First-principles data

[PBE0] Ba3SnTi2O9 in P4/mmm, tetragonal: calculated smallest direct gap = 4.072 eV
[PET-MAD-S 1.6 (machine-learned potential)] TaNb3P4 in Cmmm (remark: doubtful: it relaxed to a cell whose proportions differ from the given one's by over 8%): mean atomic volume = 16.2 Å³ per atom
[HSE06@PBE] W4S3Se5 in P3m1, trigonal, under uniaxial strain of +0.75% in the [0001] direction: calculated smallest direct gap = 1.419 eV
[PET-OMAD-S (machine-learned potential)] Sc4AlN5 in I4/mmm, tetragonal: G_Hill = 166.1 GPa, VRH-averaged elastic modulus E = 390.1 GPa, C11 = 425.3 GPa, C12 = 65.87 GPa, C13 = 102.6 GPa, C33 = 402.9 GPa
[PET-OMAD-S (machine-learned potential)] SrMoO3 (strontium molybdate(IV)) in Pm-3m, cubic, at 20 GPa: mean atomic volume = 11.3 Å³ per atom
[SevenNet-0 (machine-learned potential)] PbCdSeTe in R3m, rhombohedral, under uniaxial strain of -1.5% in the [11-20] direction: total energy per atom referenced to zero strain = 0.708 meV/atom, uniaxial tensile stress (negative in compression) = -0.527 GPa
[PBEsol] InGaSb2 in Cm, monoclinic, Cm-ordered, unlike-pair fraction 54%: volumetric mass density = 5.628 g/cm^3, mean NN distance = 2.691 Å, a-axis lattice constant = 15.50 Å, b-axis lattice constant = 8.937 Å, unit cell dimension c = 7.735 Å, β angle of the conventional unit cell = 109.5 °
[LDA] InScZnO4 in R3m, +2% biaxial strain in the (0001) plane, other dimensions held: total energy per atom referenced to zero strain = 11.95 meV/atom, mean in-plane stress (negative in compression) = 7.879 GPa
[PBEsol] Fe2CoPdB2 in Pma2, orthorhombic, lattice fixed to that of Fe2CoNiB2: net magnetic moment μ = 0.62 μB per atom
[LAK] Ba2OsGaO6 in Fm-3m, cubic (remark: not the ground state; doubtful: a missing or small moment may come from starting with too little spin, or none): mean atomic volume = 13.2 Å³ per atom
[PBE+D3(BJ)] Al4Te2SeS in P3m1, trigonal, +1.5% equibiaxial strain in (0001): mean atomic volume = 27.2 Å³ per atom
[PBEsol] Co3Cu in P-3m1, trigonal: density of states within about 0.2 eV of the Fermi energy = 0.771 states/eV per atom, spin polarization ratio near the Fermi energy = -57.07 %, maximum atom-resolved spin moment = 1.565 μ_B
[MEAM (force field)] wurtzite aluminum nitride, +1% equibiaxial strain in (0001): mean atomic volume = 10.5 Å³ per atom; vs lab value: unstrained AlN (P63mc): volume = 10.43 Å³/atom (diffraction)
[non-SCC DFTB (tight binding)] α-quartz silica, under uniaxial strain of +2% in the [1-100] direction: total energy per atom referenced to zero strain = 0.976 meV/atom, uniaxial tensile stress (negative in compression) = 1.289 GPa
[PBE] Ga3AlO6 in R3, rhombohedral, +1.5% equibiaxial strain in (0001): directionally averaged hole effective mass (harmonic mean) = 1.706 m₀, total energy per atom referenced to zero strain = 5.801 meV/atom, mean in-plane stress (negative in compression) = 6.549 GPa
[PBE] InAl3As3Sb in Ima2, orthorhombic, lattice fixed to that of GaAl3As3Sb: calculated smallest direct gap = 0.827 eV
[PET-MAD-S 1.6 (machine-learned potential)] Lu6ZnSnC2 in P4/mmm, tetragonal: enthalpy of formation = -0.65 eV per atom
[PBEsol] KYCo2O6 in P4/mmm, tetragonal: net magnetic moment μ = 0.36 μB per atom
[PBE] CdNiSe2 in R3m: density of states within about 0.2 eV of the Fermi energy = 0.788 states/eV per atom, average band velocity magnitude at EF = 3.155 10⁵ m/s, spin polarization ratio near the Fermi energy = -28.34 %, maximum atom-resolved spin moment = 0.687 μ_B
[r²SCAN+D3(BJ)] SiSe2 (silicon diselenide) in Ibam, orthorhombic: mean atomic volume = 27.7 Å³ per atom; vs lab value: volume = 28.28 Å³/atom (diffraction)
[PBE] CaF2 in Fm-3m, -0.5% biaxial strain in the (001) plane: volumetric mass density = 3.116 g/cm^3, mean NN distance = 2.382 Å, shortest center-to-vertex distance in the Ca coordination polyhedron = 2.382 Å, maximum distance from Ca to its first-shell neighbors = 2.382 Å, relative change in the (001) interplanar spacing = 0.263 %; vs lab value: unstrained CaF2 (CaF2 type, Fm-3m): density = 3.18 g/cm³
[PBE] tetragonal Ruddlesden-Popper Sr3Hf2O7 in I4/mmm, tetragonal, under uniaxial strain of -1.2% in the [110] direction: mean atomic volume = 14.9 Å³ per atom
[r2SCAN] Na3AsS4 (sodium thioarsenate) in P-43m, cubic: enthalpy of formation = -0.89 eV per atom
[PBE] CuNiF4 in Cmmm, orthorhombic, +3% axial strain along [100] at fixed cross-section (remark: doubtful): density of states within about 0.2 eV of the Fermi energy = 0.646 states/eV per atom, spin polarization ratio near the Fermi energy = 89.99 %, maximum atom-resolved spin moment = 1.576 μ_B, total energy per atom referenced to zero strain = 6.147 meV/atom, uniaxial tensile stress (negative in compression) = 5.335 GPa